Computed values

Compound & Symmetry & Case & observed & Method & Remark & Result \\
\hline
InGa3AsSb3 & Cm, #8 & (010) face, 5.5 Å thick film & - & HSE & - & computed band gap 0.00 eV \\
WMo3Ru4 & P-6m2 & - & - & vdW-DF3-opt1 & doubtful: it includes the strain energy of another functional's geometry & formation energy per atom 0.07 eV/atom \\
12H-CdI2 & P-3m1, #164 & atomically thin sheet, 3L & CdI2 (P63mc): smallest direct gap = 3.8 eV (at an unstated temperature, by optical reflectivity, on a single crystal) & HSEsol & - & computed direct gap Eg,dir 3.398 eV \\
V4SiSb2 & C2/c, #15 & gallium at the silicon position, site fraction 1/4 & - & r²SCAN+D3(BJ)+SOC & doubtful: it includes the strain energy of another functional's geometry & substitution energy E_sub 1.23 eV \\